Simulation summary

According to r2SCAN, rock salt InSb has a mean atomic volume of 28 Å³ per atom. When InSb (F-43m) is measured, the volume is 34.12 Å³/atom (diffraction).
According to SOGGA, KRbLaYTe4 (P2/m) has a mean atomic volume of 37 Å³ per atom.
According to r2SCAN+D3(BJ), Ga2BiSbSe4Te2 (Cm) has a mean atomic volume of 27 Å³ per atom.
At the r2SCAN+SOC level, GaBPSb (I212121) shows a mean atomic volume of 19 Å³ per atom.